| Crystal | Space group | System | Functional | Result | expt. |
|---|---|---|---|---|---|
| zinc-blende ZnSe | - | - | PBEsol+U | shear modulus (Hill average) 30.39 GPa; Young's modulus (Hill average) 79.04 GPa; elastic constant C11 91.26 GPa; elastic constant C12 53.48 GPa; elastic constant C44 41.79 GPa | shear modulus = 29.1 GPa, Young's modulus = 70 GPa (CVD material), C11 = 81 GPa (cubic, 293 K), C12 = 48.8 GPa (cubic, 293 K), C44 = 44.1 GPa (cubic ZnS structure) |
| GeY3SbS7 | P3m1 | - | vdW-DF-cx | calculated band gap 1.12 eV | - |
| BiSbSe2Te | R3m | biaxially strained by +1.5% in the (0001) plane, cell otherwise fixed | PBE+D3(BJ) | energy relative to the unstrained cell 4.160 meV/atom; mean in-plane stress, positive in tension 1.505 GPa | - |
| GaAlN2 | Cm | +1% biaxial strain in the (010) plane | DFT (PBE) | mean electron mass 0.23 electron masses | - |